GGA-PBEsol run on rhombohedral Bi2Te3 (space group R-3m) finished: cell length a = 4.380 Å, unit-cell parameter c = 30.711 Å; vs measured: a = 4.35, c = 30.3 Å (Sb2Te3 type)
DFT-LDA run on CeCu2Si2 (space group I4/mmm) finished: cell length a = 4.005 Å, unit-cell parameter c = 9.596 Å; vs measured: a = 4.092, c = 9.91 Å (198 K, diffraction)
DFT-LDA run on SrMg3SiN4 (space group #88) finished: cell length a = 11.388 Å, unit-cell parameter c = 13.402 Å; vs measured: a = 11.495, c = 13.512 Å (293 K, diffraction)
rVV10 run on C15 NdIr2 finished: cell length a = 7.771 Å; vs measured: a = 7.605 Å (C15 Cu2Mg type)
r²SCAN+U+rVV10 run on CrCl3 (space group C2/m) finished: cell length a = 5.976 Å, b-axis lattice constant = 10.345 Å, unit-cell parameter c = 6.086 Å, angle between the a and c axes = 108.55 °; vs measured: a = 5.967, b = 10.332, c = 6.131 Å (single crystal, 293 K, single-crystal X-ray diffraction, on the paper's own axes)
MS2 run on zinc-blende gallium nitride finished: cell length a = 4.508 Å; vs measured: a = 4.511 Å (cubic (c-GaN), 300 K)
BEEF-vdW run on KAsSe2 (space group #9) finished: cell length a = 8.018 Å, b-axis lattice constant = 11.055 Å, unit-cell parameter c = 13.058 Å, angle between the a and c axes = 108.21 °
rVV10 run on triiron phosphide (space group #82) finished: cell length a = 9.079 Å, unit-cell parameter c = 4.386 Å; vs measured: a = 9.11, c = 4.458 Å (D0_e)
HSEsol run on Heusler Rh2CuSn (space group Fm-3m) finished: cell length a = 6.089 Å; vs measured: a = 6.146 Å (L21 Heusler, powder, 298 K)
r²SCAN+D3 run on hexagonal phosphorus pentoxide (space group #161) finished: cell length a = 9.974 Å, unit-cell parameter c = 13.412 Å; vs measured: a = 10.31, c = 13.3 Å (metastable rhombohedral, hexagonal axes)
GGA-PBEsol run on K3B6O10Br (space group #160) finished: cell length a = 10.105 Å, unit-cell parameter c = 8.895 Å; vs measured: a = 10.125, c = 8.869 Å (296 K, diffraction)
RPBE run on AlB2-type yttrium diboride finished: cell length a = 3.315 Å, unit-cell parameter c = 3.884 Å; vs measured: a = 3.298 Å (AlB2 type)